Calculated properties

1. ThNF (P-3m1, No. 164): HSE06 calculated band-gap energy 3.34 eV; vs experimental value: ThNF (R-3m): band gap = 3.0 eV (approximate experimental value)
2. NaC$_4$N$_3$ (R-3c, No. 167): r2SCAN calculated band-gap energy 3.87 eV
3. thallium cadmium tin selenide (Tl$_2$CdSnSe$_4$) (I-42m, No. 121): HSE06 calculated band-gap energy 1.11 eV; vs experimental value: band gap = 1.39 eV (optical)
4. antiperovskite Na$_3$HSe: r2SCAN V/N 18.2 Å³/atom
5. barium rhodium iridium phosphide (BaRhIrP$_2$) (I-4m2, No. 119): r2SCAN electrical resistivity due to phonon scattering at 300 K in the direction of highest conductivity, calculated with r²SCAN 32.30 micro-ohm cm, resistivity anisotropy ρ$_{max}$/ρ$_{min}$ (r2SCAN) 1.27, phonon-limited resistivity at 77 K from the Ziman formula (r2SCAN) 5.30 micro-ohm cm, temperature coefficient of the phonon-limited resistivity at 300 K in r2SCAN 0.37 % per K, r2SCAN Drude scattering time τ at 300 K 7.8 fs, r2SCAN plasma frequency 4.25 eV
6. Ba2SrTeO6 (R-3): HSE06 calculated E$_g$ (direct) 5.54 eV, calculated density 6.15 g/cm^3, signed distance to the hull of all other phases (positive above) -48 meV atom⁻¹
7. NaMoO$_3$F (C2/m, No. 12): HSE06 (remark: without LO-TO splitting) highest optical phonon frequency at Γ 1049 cm⁻¹
8. Hg$_2$Zn$_2$(SO$_4$)$_3$ (C2, No. 5): the Bethe-Salpeter equation (on r2SCAN's bands) BSE-calculated electron–hole binding energy of the lowest-lying spin-singlet exciton 0.765 eV, energy of the first bright exciton relative to the lowest singlet exciton 0.000 meV, energy difference ΔE between the first non-dark singlet state and the lowest singlet state 0.000 meV, total oscillator strength of the lowest bright exciton 0.34 per nm³, lowest bright exciton oscillator strength for optimally polarised light 1.0 per nm³, E(S$_1$) − E(T$_1$) 817.6 meV
9. potassium vanadium tungsten oxide (KVW$_2$O$_9$) (Cmm2, No. 35): r2SCAN formation enthalpy -2.39 eV per atom
10. Ruddlesden-Popper Sr$_2$TiO$_4$ (I4/mmm, No. 139): r2SCAN calculated density 5.01 g/cm^3, signed distance to the hull of all other phases (positive above) -11 meV atom⁻¹, atomisation energy per atom 6.15 eV per atom; vs experimental value: density = 4.7 g/cm³
11. potassium copper vanadium sulfide (KCu$_2$VS$_4$) (Ama2, No. 40): r2SCAN+rVV10 V/N 21.4 Å³/atom
12. thorium rhodium antimonide (ThRhSb) (P6$_3$mc, No. 186): r2SCAN calculated density 9.96 g/cm^3, atomisation energy per atom 5.66 eV per atom, density of states at the Fermi level 0.363 per eV per atom
13. La$_2$NiGeP (P6$_3$/mmc, No. 194): r2SCAN calculated density 6.12 g/cm^3, signed distance to the hull of all other phases (positive above) 33 meV atom⁻¹, atomisation energy per atom 5.11 eV per atom, density of states at the Fermi level 0.52 per eV per atom
14. InI (Cmcm): HSE06+D3 formation enthalpy -0.48 eV per atom; vs experimental value: formation enthalpy = -116.3 kJ/mol (298 K)
15. barium bismuth antimonide (BaBiSb$_2$) (P4/mmm, No. 123): r2SCAN+rVV10 width of the spectral range with hyperbolic behavior 0.00 eV, metric chroma (C*) 7, CIE L* 89, CIELAB a* 2, b* (yellowness/blueness) 7, minimum plasma energy over polarizations 6.20 eV
16. tin iodide (SnI$_2$) (C2/m, No. 12): r2SCAN+rVV10 electron DOS mass 0.45 mₑ, minimum directional electron effective mass 0.26 mₑ, maximum directional electron effective mass 0.83 mₑ, CB to CB+1 separation ΔE at the CBM k-point 0.52 eV, hole DOS mass 1.08 mₑ, lowest hole effective mass in any crystal direction 0.51 mₑ
17. Na$_2$NbWO$_5$N (Pc, No. 7): r2SCAN+rVV10 formation enthalpy -2.29 eV per atom
18. KLi3Se2 (C2/m): r2SCAN+rVV10 (remark: without LO-TO splitting) highest optical phonon frequency at Γ 506 cm⁻¹
19. NbOBrCl (C2, No. 5): r2SCAN+rVV10 with independent particles and HSE06's gap high-frequency dielectric constant ε$_∞$ in the independent-particle approximation 5.43, photovoltaic efficiency limit for an absorber thickness of 500 nm 12.7 %, abs. coeff. (589 nm) 1.20 per μm
20. strontium mercury tungsten oxide (Sr$_2$HgWO$_6$) (C2/m, No. 12): r2SCAN conduction-band effective mass 0.44 mₑ
21. nickel cobalt oxide (NiCoO$_2$) (R-3m, No. 166): HSE06 calculated E$_g$ (direct) 4.35 eV, calculated density 6.65 g/cm^3
22. cesium mercury chloride (CsHgCl$_3$) (P4/mbm, No. 127): r2SCAN+rVV10 conduction-band effective mass 0.61 mₑ
23. CaY$_2$Te$_2$Br$_4$ (C2/m, No. 12): HSE06 calculated E$_g$ (direct) 2.66 eV
24. lithium chromium titanium sulfide (LiCrTiS$_4$) (P2/m, No. 10): r2SCAN+rVV10 calculated density 3.18 g/cm^3, signed distance to the hull of all other phases (positive above) 0 meV atom⁻¹, atomisation energy per atom 4.62 eV per atom
25. Cs2PbS3 (Cmcm): r2SCAN+rVV10 magnetization M 0.00 μ_B/atom
26. Si2PF11 (P3m1): G₀W₀@r2SCAN calculated E$_g$,dir − E$_g$ (G0W0, no excitonic effects) 0.49 eV
27. hexagonal LiZnSb (P63mc): r2SCAN+rVV10 calculated band-gap energy 0.79 eV
28. intermetallic Ca$_2$Mg$_2$Hg (I4/mmm, No. 139): r2SCAN, for the best-conducting or the mean polarisation energy of the lowest-lying plasmon mode for the most conducting or the mean polarization 9.29 eV
29. LaB$_2$N$_3$ (P-62m, No. 189): DD-r2SCANH with spin-orbit coupling calculated band-gap energy 2.93 eV
30. potassium vanadium bromide (KVBr$_6$) (C2/c, No. 15): r2SCAN calculated density 3.95 g/cm^3, signed distance to the hull of all other phases (positive above) 60 meV atom⁻¹, atomisation energy per atom 2.75 eV per atom
31. TlBS$_2$ (R-3c, No. 167): r2SCAN+rVV10 magnetization M 0.00 μ_B/atom
32. herzenbergite (SnS): HSE06 calculated band-gap energy 1.18 eV; vs experimental value: band gap = 1.15 eV (orthorhombic layered, 80 K, optical absorption)